First-principles data

1. K₄HgP₂ in R3̄m: PET-MAD-S 1.6 (machine-learned potential) highest Γ-point phonon frequency of the simulation cell 324.6 cm^-1
2. Ge₅SiN₈ in I4̄: DFT-HSE06 calculated largest Eg near the Fermi energy 3.366 eV, calculated occupied-unoccupied gap 3.366 eV
3. Ta₆Mo(001) surface in C2/m, thickness t = 14.5 Å: DFT-PBEsol mean nearest-neighbour distance 2.747 Å, slab thickness between the outermost nuclei 13.11 Å, smallest interatomic separation 2.679 Å
4. InAl₂Sb₃ in P3m1: PET-MAD-S 1.6+D3(BJ) (machine-learned potential) E_form -0.2 eV/atom
5. titanium(III) nitride(110) surface, thickness t = 9.0 Å: MS2 near-Fermi-level density of states (DOS, window half-width ≈ 0.2 eV) 0.378 states/eV per atom
6. ScInO₃ in R3c: DFT-PBEsol average volume per atom 12 Å3/atom
7. Bi₃TeSe₂ in P3m1, neutral selenium vacancy (V_Se) (site 3 of 4), 36-atom supercell, referenced to the pure elements: PET-OMat-S+D3(BJ) (machine-learned potential) defect formation energy 2.2 eV
8. LiAlO2 in P41212, (001) surface, 7.8 Å film: PW91 (remark: doubtful: it includes the strain energy of another functional's geometry) surface energy 1.6 J/m²
9. wurtzite cadmium(II) sulfide(112̄0) surface in P6₃mc, thickness t = 6.3 Å: DFT-PBE calculated band-gap energy 2.0 eV; vs measured: bulk CdS (P63mc): band gap 2.5 eV
10. Na2S in Fm-3m, (110) surface, 11.3 Å film: DFT (LDA) calculated band-gap energy 2.2 eV
11. Pt₃Se₅S in R3, two-dimensional crystal, 3L: PBE+D3(BJ) (remark: doubtful) work function Φ 4.9 eV
12. TiAsCl in P3m1, two-dimensional crystal, 2L: r2SCAN+rVV10 (remark: doubtful) ionisation energy 5.2 eV
13. niobium indium carbide MAX phase, neutral niobium antisite on the indium site (Nb_In), 32-atom supercell, referenced to the pure elements: DFT-r2SCAN (remark: doubtful: it includes the strain energy of another functional's geometry) defect formation energy 0.6 eV
14. InBNSb(112̄0) surface in R3m, thickness t = 5.4 Å: DFT-r2SCAN near-Fermi-level density of states (DOS, window half-width ≈ 0.2 eV) 0.289 states/eV per atom
15. RuRh(112̄0) surface in R3̄m, thickness t = 6.7 Å: PW91 work function Φ 4.4 eV
16. LiZnP in F-43m, neutral Li-on-Zn antisite, 24-atom cell: DFT-PBEsol mean radial displacement of the defect's first coordination shell (positive outward) 0.029 Å, maximum host-atom displacement 0.039 Å
17. AlAs, (10-10) film, about 14 Å thick: DFT-PBEsol ionisation energy 5.4 eV
18. Hg₄ZnTe₅ in Cm, neutral tellurium vacancy (V_Te) (site 3 of 5), 30-atom supercell, referenced to the pure elements: r2SCAN+rVV10 (remark: doubtful: it includes the strain energy of another functional's geometry) defect formation energy 1.3 eV
19. ZrSi₅N₈ in I4̄, neutral nitrogen vacancy (V_N) (next to 3 Si), simulation box of 28 atoms: DFT-PBEsol total spin moment ms of the cell 1 μ_B, max. atomic spin moment ms 0.075 μ_B
20. Sc₃AlN₄(010) surface in C2/m, thickness t = 4.6 Å: DFT-r2SCAN ionisation energy 3.7 eV
21. Au₃MgZn₂ in P3̄m1: r2SCAN+D4 average volume per atom 16 Å3/atom
22. Cs₄IrPtF₁₂ in P3̄m1: DFT-PBE max. atomic spin moment ms 0.505 μ_B
23. ZrMoN₂ in P6̄m2, neutral interstitial hydrogen (Hᵢ), 32-atom supercell, referenced to the pure elements: DFT-r2SCAN defect formation energy 0.5 eV
24. ScBi2FeO6 in R3, neutral O vacancy (site 1 of 2), 30-atom cell, from the pure elements: DFT-PBEsol (remark: not the ground state) defect formation energy 4.0 eV